{"formula": "Ti₃Cu₂Al₂", "sg": "I4mm", "case": "-3% isotropic strain within the (001) plane", "xc": "EAM (force field)", "remark": "doubtful: it relaxed to a cell whose proportions differ from the given one's by over 8%", "energy relative to the unstrained structure [meV per atom]": 7.185, "mean in-plane stress (negative in compression) [GPa]": -2.764}
{"formula": "hexagonal Mg₂Ni", "xc": "GGA-PBE", "unit-cell edge length a [Å]": 5.198, "cell length c [Å]": 13.20, "density [g/cm³]": 3.462, "average nearest-neighbor distance [Å]": 2.645, "shortest center-to-vertex distance in the Ni coordination polyhedron [Å]": 2.599, "longest Ni–X distance (X = first-shell neighbor) [Å]": 2.684, "experiment": "a = 5.19, c = 13.22 Å (hexagonal), density = 3.46 g/cm³ (Mg2Ni type)"}
{"formula": "SnHfSiO₆", "sg": "P2", "xc": "LDA", "remark": "doubtful", "hole effective mass (harmonic mean over directions) [m_0]": 2.829}
{"formula": "AgBaBi", "sg": "P6̄m2", "xc": "GGA-PBE", "wavenumber of the lowest-lying optical phonon at the Brillouin zone centre (negative if imaginary) [1/cm]": 37.34}
{"formula": "Sc₃GaAl₂N₆", "sg": "Amm2", "xc": "GGA-PBEsol", "mean atomic volume [A^3/atom]": 12}
{"formula": "TeSe₃", "sg": "P4/mmm", "xc": "r²SCAN", "mean atomic volume [A^3/atom]": 25}
{"formula": "aluminum nitride (AlN)", "sg": "Fm3̄m", "xc": "rSCAN", "theoretical band gap [eV]": 5.2, "experiment": "AlN (P63mc): band gap = 6.19 eV (7 K)"}
{"formula": "NbV₂O₆", "sg": "P3̄m1", "xc": "MACE-MPA-0 (machine-learned potential)", "bulk modulus B [GPa]": 222}
{"formula": "YSc₃Ga₃N₇", "sg": "R3m", "xc": "GGA-PBEsol", "hole effective mass (harmonic mean over directions) [m_0]": 0.610}
{"formula": "CaOsO3", "sg": "I4/mcm", "xc": "GGA-PBEsol", "remark": "doubtful: it includes the strain energy of another functional's geometry", "formation energy [eV atom⁻¹]": -1.8}
{"formula": "cubic double perovskite barium zinc tungstate", "case": "uniaxial strain ε = +1.2% along [110]", "xc": "WC", "mean atomic volume [A^3/atom]": 13, "experiment": "unstrained Ba2ZnWO6 (Fm-3m): volume = 13.37 Å³/atom (diffraction)"}
{"formula": "Pd₃Mg₃Al₂", "sg": "Pmm2", "case": "lattice fixed to that of Pd₃Cd₃Al₂", "xc": "GGA-PBE", "average nearest-neighbor distance [Å]": 2.794, "average of the 12 shortest interatomic distances from the Mg site [Å]": 2.916}
{"formula": "MoWSSe3", "sg": "P3m1", "case": "+3% uniaxial strain along [0001], other dimensions held", "xc": "rev-vdW-DF2", "remark": "doubtful", "effective mass of electrons [m_0]": 0.77}
{"formula": "alpha-silicon nitride", "sg": "P31c", "case": "+2% isotropic strain within the (0001) plane", "xc": "LDA", "mean atomic volume [A^3/atom]": 11, "experiment": "unstrained Si3N4 (P31c): volume = 10.49 Å³/atom (diffraction)"}
{"formula": "CoPt", "sg": "Pm3̄m", "xc": "vdW-DF-cx", "remark": "doubtful: it includes the strain energy of another functional's geometry", "formation energy [eV atom⁻¹]": 0.1, "experiment": "CoPt (P4/mmm): formation enthalpy = -25 kJ/mol (thermochemical compilation)"}
{"formula": "strontium digallide (SrGa₂)", "sg": "P6/mmm", "xc": "GGA-PBEsol", "wavenumber of the lowest-lying optical phonon at the Brillouin zone centre (negative if imaginary) [1/cm]": 70.78}
{"formula": "Ge2ZrTiO6", "sg": "Amm2", "xc": "GGA-PBE", "remark": "without LO-TO splitting", "highest Γ-point phonon frequency [1/cm]": 712}
{"formula": "ordered Mg₀.₅Zn₀.₅O", "sg": "R3m", "xc": "MACE-MPA-0 (machine-learned potential)", "mean atomic volume [A^3/atom]": 12}
{"formula": "Hf5C2N3", "sg": "R-3m", "case": "-4.5% biaxial strain in the (0001) plane", "xc": "GGA-PBEsol", "electronic DOS in a window of about ±0.2 eV centered on the Fermi energy [states/eV per atom]": 0.229}
{"formula": "NbWMo₂Si₈", "sg": "I4̄m2", "xc": "AM05", "formation energy [eV atom⁻¹]": -0.6}
{"formula": "IrMn", "sg": "Pm-3m", "xc": "GGA-PBEsol", "electronic DOS in a window of about ±0.2 eV centered on the Fermi energy [states/eV per atom]": 0.833, "mean Fermi speed [10⁵ m/s]": 3.423, "spin polarization near EF [%]": 78.25, "max. atomic spin moment ms [μ_B]": 3.230, "Drude plasma energy ħω_p averaged over directions [eV]": 5.455, "directionally averaged resistivity–mean free path product [10⁻¹⁶ Ω m²]": 8.056}
{"formula": "ZrSi₂O₆", "sg": "C2", "xc": "GGA-PBE", "mean atomic volume [A^3/atom]": 16}
{"formula": "Fe₄Co₃Ni", "sg": "Cmmm", "xc": "MEAM (force field)", "mean atomic volume [A^3/atom]": 12}
{"formula": "W₃S₄Se₂", "case": "isolated sheet", "xc": "GGA-PBEsol", "average nearest-neighbor distance [Å]": 2.424, "separation of the outermost nuclei along the surface normal [Å]": 3.479, "unit-cell edge length a [Å]": 3.188, "b lattice parameter [Å]": 16.53, "average of the 6 shortest interatomic distances from the W site [Å]": 2.441}
{"formula": "MgCo₆P₄", "sg": "P6̄m2", "xc": "r²SCAN", "formation energy [eV atom⁻¹]": -0.6}
{"formula": "Sn₃CGe₂", "sg": "P3m1", "xc": "LDA", "density [g/cm³]": 6.083, "average nearest-neighbor distance [Å]": 2.393, "unit-cell edge length a [Å]": 4.018, "cell length c [Å]": 10.03, "average distance from the Sn site to its first coordination shell [Å]": 2.462}
{"formula": "A15 Ti₃Hg", "xc": "CHGNet 0.3.0 (machine-learned potential)", "mean atomic volume [A^3/atom]": 18, "experiment": "volume = 17.44 Å³/atom (diffraction)"}
{"formula": "A15 Ta₃Ge", "sg": "Pm3̄n", "xc": "PET-OMAD-S (machine-learned potential)", "bulk modulus B [GPa]": 184}
{"formula": "antifluorite magnesium plumbide", "xc": "LDA", "VRH shear modulus G [GPa]": 25.32, "E_Hill [GPa]": 63.36, "elastic constant C11 [GPa]": 71.17, "elastic constant C12 [GPa]": 28.03, "elastic constant C44 [GPa]": 28.18, "νH": 0.251, "experiment": "shear modulus = 28.4 GPa (Voigt average from measured stiffnesses), Young's modulus = 68.2 GPa, C11 = 71.7 GPa, C12 = 22.1 GPa, C44 = 30.9 GPa, Poisson's ratio = 0.21"}
{"formula": "LaBiLu₂O₆", "sg": "Pm", "xc": "RPBE", "remark": "doubtful: it includes the strain energy of another functional's geometry", "formation energy [eV atom⁻¹]": -2.6}
{"formula": "WMoSe4", "case": "sheet, +2% biaxial strain in its plane", "xc": "HSE03", "electron affinity (EA) [eV]": 4.0}
{"formula": "Heusler Co2MnGa", "sg": "Fm-3m", "case": "+4.5% uniaxial strain along [110]", "xc": "GGA-PBE", "electronic DOS in a window of about ±0.2 eV centered on the Fermi energy [states/eV per atom]": 0.574, "mean Fermi speed [10⁵ m/s]": 1.921, "spin polarization near EF [%]": 70.69, "max. atomic spin moment ms [μ_B]": 2.682, "experiment": "unstrained Co2MnGa (L21, Fm-3m): ordered moment = 3 μB (for Mn)"}